Formation energy, by material and method

D024 HfPd3 (P63/mmc)
- calculated, r2SCAN+rVV10: -0.893 eV/atom
- calculated, HSE06+D3: -1.05 eV/atom
- calculated, r2SCAN0: -1.04 eV/atom
- calculated, BEEF-vdW, with its ensemble's spread: -0.827 eV/atom
- calculated, DFT (r2SCAN): -0.884 eV/atom
- calculated, revPBE: -0.846 eV/atom
- calculated, DFT-PBEsol: -0.9 eV/atom
- calculated, DFT-PBE: -0.871 eV/atom
- lab: -354 kJ/mol, or -0.917 eV per atom (formation enthalpy)
- lab: -354 kJ/mol, or -0.9172 eV/atom (formation enthalpy, powder, direct synthesis calorimetry)

teschemacherite (NH4HCO3)
- calculated, r2SCAN+rVV10: -0.965 eV/atom
- lab: -849.4 kJ/mol, or -0.8803 eV/atom (formation enthalpy, 298 K)
- lab: -852.3 kJ/mol, or -0.8833 eV/atom (formation enthalpy, 298 K)
- lab: -847 kJ/mol, or -0.878 eV/atom (formation enthalpy, 298 K)

RuGa2 (Fddd)
- calculated, PBE0: -0.6 eV/atom
- calculated, DFT-PBE: -0.387 eV/atom
- calculated, optB86b-vdW: -0.382 eV/atom
- calculated, DFT (LDA): -0.452 eV/atom
- calculated, r2SCANh: -0.516 eV/atom
- calculated, rVV10: -0.316 eV/atom
- calculated, MS1: -0.476 eV/atom
- calculated, PET-MAD (a learned potential that was trained on r2SCAN), at its own relaxed structure and not DFT's: -0.446 eV/atom
- lab: -123 kJ/mol, or -0.425 eV per atom (formation enthalpy, give or take 0.017, by direct synthesis calorimetry)
- lab: -123 kJ/mol, or -0.4249 eV/atom (formation enthalpy, powder, high-temperature direct synthesis calorimetry)

barite-type RaSO4
- calculated, DFT (r2SCAN): -2.415 eV/atom
- lab: -1471.1 kJ/mol, or -2.5412 eV/atom (formation enthalpy, 298 K)

Y(OH)3 (P63/m)
- calculated, DFT-PBE: -1.938 eV/atom
- calculated, MACE-MPA-0 (machine-learned potential): -2.103 eV/atom
- calculated, DFT (LDA): -2.298 eV/atom
- lab: -1435 kJ/mol, or -2.125 eV/atom (formation enthalpy, 298 K)
- lab: -339.5 kcal/mol, or -2.103 eV/atom (formation enthalpy, 298 K)

spinel-type K2Hg(CN)4
- calculated, r2SCANh: -0.011 eV/atom
- calculated, DFT-PBE: 0.036 eV/atom
- calculated, optB86b-vdW: 0.015 eV/atom
- calculated, SCAN: 0 eV/atom
- calculated, DFT-PBEsol: 0.081 eV/atom
- calculated, vdW-DF2: -0.098 eV/atom
- calculated, PBE0: 0.024 eV/atom
- calculated, DFT (r2SCAN): -0.01 eV/atom
- lab: -32.2 kJ/mol, or -0.0303 eV/atom (formation enthalpy)

Sc6WO12 (R-3)
- calculated, DFT-PBEsol: -3.385 eV/atom
- calculated, vdW-DF2: -3.661 eV/atom
- calculated, DFT (r2SCAN): -3.56 eV/atom
- calculated, r2SCAN+rVV10: -3.618 eV/atom
- calculated, SCAN+rVV10: -3.664 eV/atom
- calculated, r2SCAN+D3(BJ): -3.611 eV/atom
- calculated, MS1: -3.422 eV/atom
- calculated, hybrid DFT (HSE06): -3.413 eV/atom
- lab: -6577.2 kJ/mol, or -3.5878 eV/atom (formation enthalpy)

Ca2FeAl2Si3O12(OH) (P21/m)
- calculated, r2SCAN+U: -3.018 eV/atom
- lab: -6460 kJ/mol, or -3.0434 eV/atom (formation enthalpy, epidote, 298 K, ordered)
- lab: -6462 kJ/mol, or -3.0442 eV/atom (formation enthalpy, epidote, 298 K, equilibrium octahedral order/disorder state)